When rhombohedral CdPbTe₂ (space group R3̄m) is calculated with DFT-LDA, the calculated band gap is 0.00 eV.
We ran r²SCAN on cubic ClCsO₄ (-1% uniaxial strain along [110]) and found that its volume is 20.1 Å³ per atom. Experimentally, unstrained ClCsO4 (F-43m) has a volume of 21.01 Å³/atom (diffraction).
We ran HSE06@PBE on tetragonal Ga₄NPSb₂ (space group I4̄) and found that its calculated smallest direct gap is 1.073 eV.
We ran HSE on a free-standing 2D crystal of Mo₂SeTe₃ (+1% uniaxial strain along a shortest lattice vector, other dimensions held) and found that its calculated smallest direct gap is 1.597 eV.
We ran DFT-LDA on monoclinic GeNi₄Si₃Ti₄ (space group Pm) (+4.5% shear strain between [010] and [001]) and found that its density of states within about 0.4 eV of the Fermi level is 0.504 states/eV per atom, its energy relative to the unstrained cell is 9.402 meV/atom and its shear stress is 5.329 GPa.
We ran GGA-PBE on Ti4InAlO2 (space group P-6m2) and found that its density of states within about 0.2 eV of the Fermi level is 0.657 states/eV per atom.
We ran GGA-PBE on trigonal AlGa₂NP₂ (space group P3m1) (remark: doubtful: it includes the strain energy of another functional's geometry) and found that its formation energy is -0.26 eV per atom.
When CoPt3Cu3 (space group Imm2) is calculated with GGA-PBEsol, the net magnetic moment is 0.30 μB per atom.
We ran GGA-PBEsol on rhombohedral Br₃Cl₃CsPtTl (space group R3m) and found that its volume is 29.4 Å³ per atom.
We ran GGA-PBEsol on Ni4GeSi (space group P-6m2) and found that its lattice constant a is 3.922 Å, its lattice constant c is 4.969 Å, its density is 8.414 g/cm³ and its mean distance to the nearest neighbour is 2.324 Å.
We ran BLYP on a free-standing 2D crystal of SSe₃Sn₄Te₄ (-1% biaxial strain in its plane) (remark: doubtful) and found that its work function is 5.12 eV.
When Cd4SeTe3 (space group R3m) (at 4 GPa) is calculated with GGA-PBE, the change in volume is -8.398 %.
When orthorhombic C₂GeO₆ (space group C222) is calculated with GGA-PBE (remark: without LO-TO splitting), the highest zone-center phonon frequency is 1153 cm⁻¹.
We ran BLYP on tetragonal Au₂InZr₂ (space group P4/mbm) and found that its volume is 21.9 Å³ per atom.
We ran GGA-PBE on α-tungsten silicide (-0.75% uniaxial strain along [100]) and found that its volume is 13.6 Å³ per atom. As measured, unstrained WSi2 (I4/mmm) has a volume of 13.48 Å³/atom (diffraction).
We ran DFT-LDA on beta-germanium(II) telluride and found that its calculated band gap is 0.18 eV. Experimentally, GeTe (amorphous) has an optical gap of 0.7 eV (298 K, Tauc gap).
We ran GGA-PBEsol on rhombohedral CdHgS₅Zn₃ (space group R3m) (-2.25% biaxial strain in the (11-20) plane) and found that its volume is 21.0 Å³ per atom.
When TiNbAlC (space group P-3m1) is calculated with DFT-LDA, the formation energy is -0.70 eV per atom.
When orthorhombic Cl₅INa₆ (space group Cmmm) (+0.5% biaxial strain in the (001) plane) is calculated with PET-MAD-S 1.6 (machine-learned potential), the energy relative to the unstrained cell is 0.230 meV/atom and the mean in-plane stress, positive in tension is 0.294 GPa.
We ran r²SCAN on Li4Cd2SnGeS8 (space group Pm) (at 1 GPa) and found that its longest distance from Ge to its first shell of neighbours is 2.225 Å and its change in volume is -2.307 %.
When tetragonal HfN₂Ti (space group P4/mmm) (on the lattice of HfZrN2) is calculated with WC+SOC, the density of states within about 0.2 eV of the Fermi level is 0.447 states/eV per atom and the mean Fermi velocity is 6.890 10⁵ m/s.
When B4N3As (space group Pmm2) (+1% biaxial strain in the (100) plane) is calculated with GGA-PBEsol, the density of states within about 0.2 eV of the Fermi level is 0.062 states/eV per atom, the energy relative to the unstrained cell is 2.772 meV/atom and the mean in-plane stress, positive in tension is 6.091 GPa.
We ran GGA-PBEsol on Ti2SiGe (space group Pmmm) (+4.5% shear strain between [010] and [001]) and found that its density of states within about 0.2 eV of the Fermi level is 0.543 states/eV per atom, its energy relative to the unstrained cell is -2.310 meV/atom and its shear stress is -0.682 GPa.
When orthorhombic calcium trisulfide (space group Pmm2) is calculated with r²SCAN (remark: doubtful: it includes the strain energy of another functional's geometry), the formation energy is -0.95 eV per atom.
We ran r²SCAN0 on cubic lead ferrotantalate (space group Fm3̄m) (+3% uniaxial strain along [111], other dimensions held) (remark: not the ground state) and found that its calculated band gap is 4.11 eV.
We ran GGA-PBE on tetragonal HfNbO₆Pb₂ (space group I4mm) (on the lattice of Pb2HfTiO6) and found that its density of states within about 0.2 eV of the Fermi level is 0.381 states/eV per atom.
We ran GGA-PBE on orthorhombic CrGe₂Sc (space group Cmcm) and found that its net magnetic moment is 0.43 μB per atom.
When tetragonal Ba₂HfO₆Zr (space group P4/mmm) is calculated with vdW-DF-C09 (remark: doubtful), the hole mass (harmonic mean over directions) is 1.211 m_e.
When FeNi2Ge (space group P4/mmm) (-1% biaxial strain in the (001) plane) is calculated with GGA-PBEsol (remark: not the ground state), the volume is 11.1 Å³ per atom.
We ran GGA-PBE on hexagonal AlGaIn₂O₆ (space group P6̄m2) and found that its hole mass (harmonic mean over directions) is 1.786 m_e.
When trigonal Au₃O₂Tl (space group P3̄m1) is calculated with MACE-MPA-0 (machine-learned potential) (remark: doubtful: it relaxed to a cell whose proportions differ from the given one's by over 8%), the formation energy is -0.16 eV per atom.
We ran MACE-MPA-0 (machine-learned potential) on CsCl-type HfOs (+2% biaxial strain in the (111) plane) (remark: without LO-TO splitting) and found that its highest zone-center phonon frequency is 142 cm⁻¹.